Simulation summary

crystal, symmetry, case, functional, remark, result, measured
TaTiHf4Nb2Si8, Cmmm, -, GGA-PBE, doubtful: it includes the strain energy of another functional's geometry, energy of mixing from TiHf2NbSi4 and TaHf2NbSi4 in the Pmmm structure -1.271 meV/atom, -
yttrium niobate (YNbO4), #4, "(100) surface, t_film = 10.4 Å", GGA-PBE, -, electron affinity 3.92 eV, -
InAlPSb, P3m1, "Sn substituting for In, 1 in 9", r2SCAN meta-GGA, -, lattice constant a 4.220 Å; lattice constant c 7.081 Å; mean distance from the doped site to its 4 nearest neighbours 2.708 Å; change in volume per atom 0.142 %, -
CoPt2Cu (110), #47, t_film = 4.3 Å, revPBE, doubtful: it includes the strain energy of another functional's geometry, surface energy 1.65 J/m2, -
Mo2S3Se, P2/m, -, PBE+D3(BJ), doubtful, electron effective mass 0.70 m_e, -
WC-type niobium mononitride, -, "Bi dopant on a Nb site (Bi_Nb), 1/18 substitution", GGA-PBE, "doubtful: the average over energy may be far from the value at the Fermi level itself, and can even change the other way", density of states within about 0.4 eV of the Fermi level 0.141 states/eV per atom, -
delta-CdI2O6, -, "isolated sheet, layer count 1", SevenNet-0+D3(BJ) (machine-learned potential), -, cleavage energy 0.83 J/m2, -
ordered Zr0.5Ti0.5N, #166, "neutral H interstitial (H_i), supercell size: 32 atoms, reference: pure elements", GGA-PBE, -, formation energy 1.74 eV, -
vacancy-ordered double perovskite rubidium hexabromostannate, #225, -, r2SCAN meta-GGA, -, volume 34.5 Å³/atom, -
yttrium orthoaluminate (YAlO3), -, "(11-20)-oriented film, film thickness ~11 Å, plane indexed on the ordered lattice", GGA-PBE, -, ionization potential 6.45 eV, -
Pt2Al3 (10-10), #164, t_film = 10.9 Å, PET-MAD-S 1.6 (machine-learned potential), -, surface energy 2.05 J/m2, -
WMoGe2Si2 (110), #99, t_film = 9.3 Å, DFT-LDA, doubtful: it includes the strain energy of another functional's geometry, surface energy 2.27 J/m2, -
orthorhombic magnesium silicon nitride (010), #33, t_film = 12.9 Å, HSE06@PBE, -, calculated smallest direct gap 4.549 eV, "MgSiN2 (Pna21): smallest direct gap = 6.35 eV (film, optical transmittance)"
NbWSe4, P-3m1, "V substituting for W, 1 in 6", PBE+D3(BJ), -, lattice constant a 3.349 Å; lattice constant c 25.28 Å; mean distance from the doped site to its 6 nearest neighbours 2.500 Å; change in volume per atom -0.317 %, -
TiTaNbC3, #44, -, GGA-PBEsol, -, lattice constant a 3.112 Å; lattice constant b 4.395 Å; lattice constant c 9.328 Å, -
GeSb2Te4, R-3m, "(10-11) surface, 7.3 Å film", GGA-PBEsol, -, surface energy 0.35 J/m2, -
MgCd4HgSe3S3, #8, -, SevenNet-0 (machine-learned potential), -, bulk modulus 47 GPa, -
InAlNSb (11-20), #156, t_film = 5.8 Å, r2SCAN meta-GGA, -, electron affinity 4.74 eV, -
MnZnTe2, #115, "neutral missing Mn atom (V_Mn), 32-site supercell", GGA-PBE, -, net spin moment of the cell 3 μB; largest spin moment on one atom 4.635 μB, -
Bi4TeSe, P-3m1, -, r2SCAN meta-GGA, -, density of states within about 0.4 eV of the Fermi level 0.428 states/eV per atom, -
WMoSi4, Cmmm, "(010) surface, 3.9 Å film", GGA-PBEsol, -, density of states within about 0.2 eV of the Fermi level 1.180 states/eV per atom, -
vanadium mononitride (VN), #186, "(11-20) surface, t_film = 7.4 Å", GGA-PBE, -, density of states within about 0.2 eV of the Fermi level 0.687 states/eV per atom, -
zinc silicon nitride (ZnSiN2), #156, -, MACE-MPA-0 (machine-learned potential), without LO-TO splitting, highest zone-center phonon 963 cm-1, -
BaSrTi2O6, Fm-3m, -, rigid-ion Morse (force field), -, shear modulus (Hill average) 91.66 GPa; Young's modulus (Hill average) 232.1 GPa; Poisson's ratio (Hill average) 0.266; longitudinal speed of sound in a polycrystal 7.197 km/s; transverse speed of sound in a polycrystal 4.063 km/s; elastic Debye temperature 580.4 K, -